HSE06 predicts that Ag2Ga2SO3 [C2] has a formation energy of -1.1 eV/atom. HSE06 predicts that ZrTiAs [I4/mmm] (remark: doubtful: it includes the strain energy of another functional's geometry) has a formation energy of -1.1 eV/atom. PBEsol gives SrZnOTe [Cmc21] a formation energy of -1.6 eV/atom. PBEsol predicts that Lu4Zr3O12 [P1] has a formation energy of -3.6 eV/atom. PBEsol gives Zn3Cd3S2SeTe3 [Cm] a formation energy of -0.5 eV/atom. r2SCAN predicts that NaLi2Ca6N3Se3 [C2/m] has a formation energy of -1.4 eV/atom. PBEsol predicts that IrPTe [Pca21] has a formation energy of -0.6 eV/atom. r2SCAN gives YbAl2Ge2 [P-3m1] (remark: doubtful) a formation energy of -0.5 eV/atom. PBEsol gives HfTi2Ge2 [P4/mbm] a formation energy of -0.7 eV/atom. PBEsol predicts that ordered Sn1.5Ge1.5N4 [Imm2] (remark: doubtful: two programs disagree under PBEsol) has a formation energy of 0.1 eV/atom. BEEF-vdW gives Ti2PdGe2 [P4/mbm] a formation energy of -0.5 eV/atom. vdW-DF3-opt1 gives Cd2HgSeTe2 [P3m1] a formation energy of -0.3 eV/atom. LDA gives TiTaNi2Al4 [Pmm2] a formation energy of -0.3 eV/atom. r2SCAN gives Hf2AgCu [P4mm] a formation energy of -0.1 eV/atom. r2SCAN gives Cd4Hg2S3Te3 [Cm] a formation energy of -0.5 eV/atom. optB86b-vdW gives InAl2N3 [Imm2] (remark: doubtful: it includes the strain energy of another functional's geometry) a formation energy of -1.0 eV/atom. When Ca3WO6 (P21/c) is measured, the formation enthalpy is -2930 kJ/mol (298 K, thermochemical tables). PBEsol predicts that Ca3WO6 [R-3] has a formation energy of -2.9 eV/atom. PET-OMAD-S (machine-learned potential) predicts that Hf3Zr3GaSb2 [P-62m] has a formation energy of -0.6 eV/atom. r2SCAN gives ZrRuNiIn [F-43m] a formation energy of -0.4 eV/atom. r2SCAN gives Sc2Ga3AlN6 [C2/m] a formation energy of -1.0 eV/atom. SevenNet-0 (machine-learned potential) gives HfNi3Ge2 [P63/mmc] a formation energy of -0.5 eV/atom. BEEF-vdW predicts that Sn2GeCl8 [P21/c] (remark: doubtful: it includes the strain energy of another functional's geometry) has a formation energy of -1.0 eV/atom. r2SCAN gives In3Bi3Se8 [R-3m] a formation energy of -0.5 eV/atom. MACE-MPA-0 (machine-learned potential) gives ordered Rh4Ni3Sn0.5Ge0.5 [Cmmm] a formation energy of -0.1 eV/atom. LDA gives Mo2As3 [P21/m] (remark: doubtful: it includes the strain energy of another functional's geometry) a formation energy of -0.2 eV/atom. r2SCAN gives Ti4MnRh3 [P4/mmm] a formation energy of -0.7 eV/atom. r2SCAN gives VMn2Co [Fm-3m] (remark: doubtful) a formation energy of -0.2 eV/atom. PBEsol predicts that V4WSn [Cmmm] has a formation energy of 0.1 eV/atom. PBEsol gives BaSr5In2Ga2Sn4 [C2] a formation energy of -0.6 eV/atom. MACE-MPA-0 (machine-learned potential) predicts that ordered Ta0.5Nb1.5MnIn [I4/mmm] has a formation energy of 0.0 eV/atom. MACE-MPA-0 (machine-learned potential) predicts that Sc5Sb2As2S [Imm2] has a formation energy of -1.3 eV/atom. HSE06 gives LaScZn2 [P4/mmm] (remark: doubtful: it includes the strain energy of another functional's geometry) a formation energy of -0.3 eV/atom.